DFT results

| crystal | symmetry | functional | formation enthalpy [eV atom⁻¹] | observed |
|---|---|---|---|---|
| Cs2LiAg3Cl6 | C2 | r2SCAN+rVV10 | -1.43 | - |
| Ag₂Se | P6₂22 | r2SCAN | -0.03 | Ag2Se (P212121): formation enthalpy -43 kJ/mol, or -0.15 eV/atom (298 K, thermochemical tables) |
| Al₂Cr₂S₅ | P3̄m1 | r2SCAN | -1.07 | - |
| Li₂SnTeO₆ | Pnn2 | PBE | -1.56 | - |
| Li8Fe3Pd9 | P4/mmm | r2SCAN | -0.33 | - |
| Na₂MnH₂O | Cc | r2SCAN | -0.83 | - |
| V₃GaN | Cmcm | r2SCAN | -0.77 | - |
| GdHfOs2 | Fm-3m | r2SCAN | -0.28 | - |